First-principles data

| Compound | Symmetry | System | lab value | Theory | Remark | Calculated energy gap [eV] |
|---|---|---|---|---|---|---|
| In<sub>6</sub>P<sub>5</sub>As | Pm | biaxial ε<sub>∥</sub> = +3%, (001) plane | - | HSE06 | doubtful: the step to a band edge, which was taken from another method's bands, may not hold here | 0.8 |
| CoNiGeSi | Pmm2 | - | - | PBEsol | - | 0.0 |
| ordered InTe<sub>0.25</sub>Se<sub>0.25</sub>S<sub>0.5</sub> | P3m1 | ordered P3m1 structure with 0% unlike-atom pairs | - | HSE06@PBE | - | 0.8 |
| AlTaO<sub>4</sub> (aluminum tantalate) | P1 | - | - | LDA | - | 3.4 |
| Hf2SnPtS8 | P2/m | -2.4% uniaxial strain along [100] | - | HSE06@PBE | - | 1.5 |
| Li<sub>2</sub>ZrWO<sub>6</sub> | R3 | biaxial ε<sub>∥</sub> = -1.5%, (0001) plane | - | HSE06@PBE | - | 5.1 |
| Li5HfP3 | C2/c | -2.4% biaxial strain in the (001) plane | - | PBE0@PBE | - | 2.3 |
| SiGe5N8 | Pm | -2.4% biaxial strain in the (001) plane | - | PBEsol | - | 2.5 |
| Zn<sub>4</sub>SnS<sub>6</sub> | Cc | - | - | r2SCAN | - | 1.7 |
| MgZn<sub>2</sub>O<sub>3</sub> | Cmc2<sub>1</sub> | - | MgZn2O3 (alloy, P63mc): band gap = 3.99 eV (film, optical transmission) | LDA | - | 1.7 |
| Co2PAs | Pmc21 | -3.6% biaxial strain in the (001) plane | - | PBE | - | 0.0 |
| Pd6GeSi5 | Pmm2 | on the lattice of Ni6GeSi5 | - | PBEsol | - | 0.0 |
| Li<sub>2</sub>MgSi<sub>2</sub>O<sub>6</sub> | R-3 | at p = 3 GPa | - | HSE06@PBE | - | 5.6 |
| InScPI | P-6m2 | lattice parameters set to InScAsI values | - | PBE | - | 0.0 |
| wurtzite Si<sub>0.5</sub>Ge<sub>0.5</sub> | P6<sub>3</sub>mc | - | Si0.5Ge0.5 (alloy, amorphous): optical gap = 1.45 eV (film, hydrogenated a-Si,Ge:H, about 50 at.% Ge, glow discharge, Tauc plot) | GW (G0W0 from PBE) | - | 0.9 |
| Pb2ZrTiO6 | P4mm | -1.2% biaxial strain in the (001) plane | - | HSE06 | - | 3.0 |